Task: estimate the GGA-PBEsol result for ThOs2B2 (Fddd) (+1.5% biaxial strain in the (010) plane, other dimensions held) (remark: without LO-TO splitting).
Answer: top optical phonon 774 cm⁻¹

Q: What does GGA-PBEsol give for γ′-tetracobalt nitride (remark: without LO-TO splitting)?
A: The top optical phonon is 648 cm⁻¹.

Q: What does GGA-PBE give for Ca4CSeI2 (C2/m) (remark: without LO-TO splitting)?
A: The top optical phonon is 418 cm⁻¹.

Task: estimate the PET-OMAD-S (machine-learned potential) result for AlB₂SbSc₆ (P4/mmm) (remark: without LO-TO splitting).
Answer: top optical phonon 543 cm⁻¹

Task: estimate the r²SCAN result for NaCl-type lanthanum monoantimonide (under biaxial strain of +0.5% in the (001) plane) (remark: without LO-TO splitting).
Answer: top optical phonon 119 cm⁻¹

Q: What does EAM (force field) give for intermetallic W₃Ag (P2/m) (remark: without LO-TO splitting)?
A: The top optical phonon is 220 cm⁻¹.

Task: estimate the r2SCAN+D3(BJ) result for vacancy-ordered double perovskite Cs₂I₆Pd (remark: without LO-TO splitting).
Answer: top optical phonon 198 cm⁻¹

Task: estimate the PET-OMat-S (machine-learned potential) result for NiS₃ (nickel sulfide) (Pmmm) (remark: without LO-TO splitting).
Answer: top optical phonon 340 cm⁻¹

Task: estimate the GGA-PBE result for zincblende cadmium(II) selenide (uniaxially strained by +3% along [001]) (remark: without LO-TO splitting).
Answer: top optical phonon 157 cm⁻¹
When unstrained CdSe (zincblende, F-43m) is measured, the zone-centre TO phonon is 169 cm⁻¹ (300 K).

Q: What does rVV10 give for AgGaSSe (P6̄m2) (remark: without LO-TO splitting)?
A: The top optical phonon is 288 cm⁻¹.

Task: estimate the CHGNet 0.3.0 (machine-learned potential) result for intermetallic WNi (P4/mmm) (under biaxial strain of -0.8% in the (001) plane) (remark: without LO-TO splitting).
Answer: top optical phonon 184 cm⁻¹

Task: estimate the GGA-PBE result for SrTiO₃ (strontium titanium oxide) (R3m) (remark: without LO-TO splitting).
Answer: top optical phonon 543 cm⁻¹
In experiments on SrTiO3 (cubic perovskite, Pm-3m), the highest zone-centre phonon is 546 cm⁻¹ (earlier experimental reports).

Task: estimate the PBE+D3(BJ) result for 1T-platinum(IV) selenide (under biaxial strain of -1.5% in the (0001) plane) (remark: without LO-TO splitting).
Answer: top optical phonon 220 cm⁻¹

Q: What does PBE+D3(BJ) give for S₃SeSnTi (P3m1) (under biaxial strain of +2.4% in the (0001) plane) (remark: without LO-TO splitting)?
A: The top optical phonon is 347 cm⁻¹.

Task: estimate the GGA-PBE result for Y₂O₃ (yttrium(III) oxide) (P3̄m1) (using the La₂O₃ cell parameters) (remark: without LO-TO splitting).
Answer: top optical phonon 406 cm⁻¹
As measured, unstrained Y2O3 (Ia-3) has a highest zone-centre phonon of 592 cm⁻¹ (powder, Raman).

Q: What does GFN1-xTB (tight binding) give for As₂BIn₇P₆ (Pm) (remark: without LO-TO splitting)?
A: The top optical phonon is 564 cm⁻¹.

Q: What does PET-OMat-S (machine-learned potential) give for OsFe3B4 (Pm) (remark: without LO-TO splitting)?
A: The top optical phonon is 726 cm⁻¹.

Q: What does PET-OMAD-S (machine-learned potential) give for Cs₂CuAlCl₆ (cesium copper aluminum chloride) (P3̄m1) (remark: without LO-TO splitting)?
A: The top optical phonon is 348 cm⁻¹.

Q: What does GGA-PBE give for Sc₂GaN₃ (scandium gallium nitride) (P3̄m1) (under biaxial strain of +1% in the (0001) plane) (remark: without LO-TO splitting)?
A: The top optical phonon is 620 cm⁻¹.

Task: estimate the EAM (force field) result for intermetallic Fe₆PtNi (P4/mmm) (remark: doubtful: it relaxed to a cell whose proportions differ from the given one's by over 8%; without LO-TO splitting).
Answer: top optical phonon 321 cm⁻¹

Task: estimate the PET-OMAD-S (machine-learned potential) result for PdAuGe₂ (palladium gold germanide) (Pmn2₁) (remark: without LO-TO splitting).
Answer: top optical phonon 212 cm⁻¹

Q: What does MACE-MPA-0 (machine-learned potential) give for VNbC₂ (vanadium niobium carbide) (P6̄m2) (remark: without LO-TO splitting)?
A: The top optical phonon is 574 cm⁻¹.

Task: estimate the GGA-PBEsol result for A-type Lu2O3 (P-3m1) (on the lattice of Y2O3) (remark: without LO-TO splitting).
Answer: top optical phonon 479 cm⁻¹
Experimentally, unstrained Lu2O3 (Ia-3) has a highest zone-centre phonon of 612 cm⁻¹ (Raman).

Q: What does GGA-PBEsol give for SrCaPI (Pmm2) (at 4.5 GPa) (remark: without LO-TO splitting)?
A: The top optical phonon is 352 cm⁻¹.

Task: estimate the PET-OMat-S (machine-learned potential) result for intermetallic Ag₁₁CuSn₄ (Amm2) (remark: without LO-TO splitting).
Answer: top optical phonon 142 cm⁻¹

Q: What does GGA-PBEsol give for alpha-cristobalite germanium oxide (P4₁2₁2) (under biaxial strain of -1.2% in the (001) plane) (remark: without LO-TO splitting)?
A: The top optical phonon is 905 cm⁻¹.
In experiments on unstrained GeO2 (rutile, P42/mnm), the highest zone-centre phonon is 870 cm⁻¹ (single crystal, nonpolarized backscattering Raman).

Task: estimate the GGA-PBE result for B2 RuAl (Pm-3m) (+3% biaxial strain in the (001) plane) (remark: without LO-TO splitting).
Answer: top optical phonon 292 cm⁻¹

Q: What does GGA-PBEsol give for L12 Mg₃Sn (remark: without LO-TO splitting)?
A: The top optical phonon is 243 cm⁻¹.

Q: What does GGA-PBE give for ordered PbSe₀.₂₅S₀.₇₅ (Pm3̄m) (remark: without LO-TO splitting)?
A: The top optical phonon is 103 cm⁻¹.

Q: What does SevenNet-0 (machine-learned potential) give for SrAuMnAs2 (I-4m2) (remark: without LO-TO splitting)?
A: The top optical phonon is 153 cm⁻¹.

Task: estimate the rigid-ion Morse (force field) result for ordered Ge₀.₅Si₀.₅O₂ (F4̄3m) (at a pressure of 5 GPa) (remark: without LO-TO splitting).
Answer: top optical phonon 1178 cm⁻¹

Task: estimate the rev-vdW-DF2 result for HSi₃ (P3̄m1) (remark: without LO-TO splitting).
Answer: top optical phonon 2112 cm⁻¹